How well do first-principles methods describe CaMnO3 (Pnma)?

### Formation energy
| source | value | notes |
|---|---|---|
| r²SCAN+U | -2.543 eV/atom | calculated |
| hybrid DFT (HSE06) | -2.295 eV/atom | calculated |
| r²SCAN+rVV10 | -2.694 eV/atom | calculated |
| DFT (PBE) | -2.289 eV/atom | calculated |
| r²SCAN+U+rVV10 | -2.562 eV/atom | calculated |
| DFT (LDA) | -2.634 eV/atom | calculated |
| PBE+U | -2.514 eV/atom | calculated |
| DFT (r2SCAN) | -2.621 eV/atom | calculated |
| SCAN | -2.687 eV/atom | calculated |
| r²SCANh | -2.565 eV/atom | calculated |
| expt. | -1238 kJ/mol, or -2.566 eV/atom | formation enthalpy, powder |

### Debye temperature
| source | value | notes |
|---|---|---|
| r²SCAN+U | 757 K | calculated |
| expt. | 490 K | orthorhombic distorted perovskite, ceramic, calorimetric, from T^3 term, 3-10 K, thermal-relaxation calorimetry |

### Thermal expansion at 300 K
| source | value | notes |
|---|---|---|
| r²SCAN+U | 8.7 10⁻⁶/K | calculated |
| r²SCAN+U, quasi-harmonic to first order | 8.4 10⁻⁶/K | calculated |
| DFT (PBEsol) | 9.2 10⁻⁶/K | calculated |
| PBEsol, quasi-harmonic to first order | 8.9 10⁻⁶/K | calculated |
| expt. | 15.6 10⁻⁶/K | 300 to 773 K, optical shadow method |
| expt. | 17.5 10⁻⁶/K | - |
| expt. | 13.6 10⁻⁶/K | orthorhombic perovskite, powder, 298 to 973 K, in air, average from cube root of cell volume, high-temperature XRD |